Calculations on SrZnSn2 (Cmcm, no. 63) with DFT (r2SCAN) yield a D_calc of 5.91 g cm⁻³, a formation energy ΔEcp relative to the most competing phases of 29 meV atom⁻¹, an atomisation energy per atom of 2.90 eV/atom and a DOS at the Fermi level of 0.26 per eV per atom.
Calculations on V2Mo2C3 (C2/m, no. 12) with PBEsol+DMFT at 600 K with a fixed double counting, paramagnetic yield a calculated paramagnetic-phase band gap from dynamical mean-field theory of 0.0 eV, a m*/m_band (DMFT) of 1.17, a γ per formula unit (DMFT) of 10.5 mJ/(mol K²), a DMFT local moment μ_loc (instantaneous) of 1.746 μB and a DMFT persistent local moment of 0.10 μB.
With DFT (r2SCAN), we obtain for Ta5GaB2 (I4/mcm) a D_calc of 14.50 g cm⁻³, a formation energy ΔEcp relative to the most competing phases of 19 meV atom⁻¹, an atomisation energy per atom of 7.45 eV/atom and a DOS at the Fermi level of 0.41 per eV per atom.
With DFT (r2SCAN), we obtain for Gd3As2Te (P-3m1, no. 164) a formation energy of -1.75 eV/atom.
Calculations on CaCu5-type YCu5 (P6/mmm) with revTPSS yield a net magnetic moment μ of 0.00 μ_B/atom.
With r²SCAN+U, we obtain for Ba2CuGe2O7 (P-42_1m, no. 113) a D_calc of 5.03 g cm⁻³ and a formation energy ΔEcp relative to the most competing phases of 19 meV atom⁻¹.
Calculations on CrB-type ScGa with DFT (r2SCAN) yield an average volume per atom of 19.9 Å³ per atom. In experiments on ScGa (Cmcm), the volume is 19.98 Å³/atom (diffraction).
With DFT (r2SCAN), we obtain for GaHf3N2 (R3m, no. 160) a shear modulus of elasticity of 125 GPa and a Young modulus of 307 GPa.